{"compound": "Sc4BiSe3", "space_group": "Pmmm", "method": "PBEsol", "V/N [Å3/atom]": 21}
{"compound": "Pb4MgSe3Te2", "space_group": "R-3m", "method": "HSE06", "V/N [Å3/atom]": 30}
{"compound": "Ga2ScAl3N4P2", "space_group": "Cm", "system": "+2% biaxial strain in the (001) plane", "method": "PBEsol", "V/N [Å3/atom]": 15}
{"compound": "Cd5SSeTe3", "space_group": "Cm", "system": "+4.5% biaxial strain in the (001) plane", "method": "HSE06", "V/N [Å3/atom]": 33}
{"compound": "Hf2Pt3Cu3", "space_group": "Pmmm", "system": "at 3 GPa", "method": "PBEsol", "V/N [Å3/atom]": 15}
{"compound": "AlB2", "space_group": "P6/mmm", "system": "+2% uniaxial strain along [11-20]", "method": "r²SCAN", "V/N [Å3/atom]": 9}
{"compound": "TlSeO2F", "space_group": "P2_1/m", "method": "SevenNet-0 (machine-learned potential)", "V/N [Å3/atom]": 22}
{"compound": "K2Li2SrP2", "space_group": "R-3m", "system": "-2% biaxial strain in the (0001) plane", "method": "r²SCAN", "V/N [Å3/atom]": 30}
{"compound": "Cu2CoCl4", "space_group": "I-42m", "method": "HSE06", "V/N [Å3/atom]": 23}
{"compound": "La2AgAuO4", "space_group": "P-1", "system": "-1% uniaxial strain along [010]", "method": "r²SCAN", "V/N [Å3/atom]": 18}
{"compound": "TiSn3S8", "space_group": "R-3m", "system": "+1% biaxial strain in the (11-20) plane", "method": "r²SCAN", "V/N [Å3/atom]": 23}
{"compound": "Au2CdSiS3Te", "space_group": "Cm", "method": "PBEsol", "remark": "doubtful: it relaxed to a cell whose proportions differ from the given one's by over 8%", "V/N [Å3/atom]": 23}
{"compound": "Ni5CuIn2", "space_group": "R-3m", "method": "PET-OMat-S (machine-learned potential)", "V/N [Å3/atom]": 13}
{"compound": "RuCuAl2", "space_group": "P4/mmm", "method": "WC", "V/N [Å3/atom]": 13}
{"compound": "CO2", "space_group": "Pbcn", "method": "MACE-MPA-0+D3(BJ) (machine-learned potential)", "V/N [Å3/atom]": 17, "experiment": "CO2 (Pa-3): volume 14.82 Å³/atom (150 K, diffraction)"}
{"compound": "Pt5SSe8Te", "space_group": "P3m1", "method": "rev-vdW-DF2", "V/N [Å3/atom]": 21}
{"compound": "FeCo4Pd", "space_group": "P6/mmm", "method": "PET-OMat-S (machine-learned potential)", "V/N [Å3/atom]": 12}
{"compound": "HfZr2VN4", "space_group": "Cm", "system": "+0.75% uniaxial strain along [100]", "method": "PET-OMat-S (machine-learned potential)", "V/N [Å3/atom]": 11}
{"compound": "WAl5", "space_group": "R32", "method": "HSE06", "V/N [Å3/atom]": 15}
{"compound": "InSb", "space_group": "Cmcm", "system": "+0.5% biaxial strain in the (010) plane", "method": "PBEsol", "V/N [Å3/atom]": 27, "experiment": "unstrained InSb (F-43m): volume 33.85 Å³/atom (diffraction)"}
{"compound": "RbLi3Ga4H4", "space_group": "Pm", "method": "r²SCAN", "V/N [Å3/atom]": 18}
{"compound": "MgBr2", "space_group": "Fm-3m", "method": "HSE06", "V/N [Å3/atom]": 26}
{"compound": "infinite-layer YNiO2", "method": "optPBE-vdW", "V/N [Å3/atom]": 12}
{"compound": "ScHI2", "space_group": "R3m", "method": "LDA", "V/N [Å3/atom]": 22}